Simulation summary

crystal & space group & case & method & remark & result & experiment \\
\hline
NbSe2 (niobium diselenide) & - & isolated sheet, -0.75% in-plane biaxial strain & r2SCAN & - & electronic density of states near the Fermi level (within about 0.2 eV) 0.876 states/eV per atom; strain energy E_s 1.710 meV atom⁻¹; mean in-plane 2D stress (positive = tensile) -1.004 N/m & - \\
orthorhombic SnCdZn3Ag3 & Pmm2 & - & PBE & - & cell volume per atom 19.0 Å³ per atom & - \\
Cu6Hg3As4S12 & R3 & -1.5% uniaxial strain along [0001] & PBEsol & - & unit cell dimension a 13.69 Å; c lattice constant 9.110 Å; D_calc 5.618 g/cc; avg. NN distance r_NN 2.294 Å; minimum first-shell coordination distance d_min of Hg 2.516 Å; d_max from Hg to its first coordination shell 2.567 Å & unstrained Cu6Hg3As4S12 (R3): a = 13.73, c = 9.329 Å (diffraction); unstrained Cu6Hg3As4S12 (aktashite, R3): density = 5.5 g/cm³ \\
orthorhombic Ti2SrCaO6 & Amm2 & under biaxial strain of -2% in the (001) plane & rigid-ion Morse (force field) & doubtful & cell volume per atom 11.4 Å³ per atom & - \\
tetragonal AlCo2Ti & P4/mmm & -1.5% strain applied along the [001] axis & PBEsol & - & cell volume per atom 11.9 Å³ per atom & - \\
Y2Ni2BiSb & R3m & +1.5% biaxial strain in the (0001) plane & PET-OMat-S (machine-learned potential) & - & cell volume per atom 22.5 Å³ per atom & - \\
trigonal InBNP & P3m1 & - & PET-MAD-S 1.6+D3(BJ) (machine-learned potential) & - & B_0 139 GPa & - \\
InGaAlP3 & P3m1 & on the lattice of InGaAlAs3 & HSE06 & - & calculated VBM–CBM gap 1.43 eV & - \\
trigonal AuBS2 & P3m1 & - & r2SCAN & - & electron effective mass 0.30 m_e & - \\
Ti3Al & P63/mmc & -0.75% biaxial strain in the (0001) plane & EAM (force field) & - & cell volume per atom 17.0 Å³ per atom & unstrained Ti3Al (P63/mmc): volume = 16.72 Å³/atom (300 K, diffraction) \\
Hf2Nb3N5 & R-3m & at 10 GPa & PBEsol & - & cell volume per atom 10.5 Å³ per atom & - \\
ScGa3O6 & R3 & - & MACE-MPA-0 (machine-learned potential) & - & C44 66.56 GPa; Poisson's ratio (Voigt–Reuss–Hill average) 0.319; longitudinal wave velocity of the polycrystalline aggregate 7.113 km s⁻¹; isotropic aggregate V_S 3.669 km s⁻¹; Debye characteristic temperature from elastic data 558.9 K & - \\
B2 TiRh & Pm-3m & - & PBE & doubtful: the cell is unstable against strain in DFT & C11 148.7 GPa; C12 207.0 GPa; C44 60.11 GPa & - \\
Sr2HfTiO6 & Pmm2 & +1.5% biaxial strain in the (001) plane & SCAN & - & hole conductivity effective mass (directional harmonic mean) 1.435 m_e & - \\
Li2NiCuO4 & I-4m2 & - & PET-OMat-S (machine-learned potential) & without LO-TO splitting & highest optical phonon frequency at Γ 552 1/cm & - \\
trigonal MoW3S4Te4 & P3m1 & under biaxial strain of +1% in the (0001) plane & rev-vdW-DF2 & - & unit cell dimension a 3.377 Å; c lattice constant 26.34 Å; D_calc 8.207 g/cc; avg. NN distance r_NN 2.563 Å; minimum first-shell coordination distance d_min of Mo 2.441 Å; d_max from Mo to its first coordination shell 2.724 Å & - \\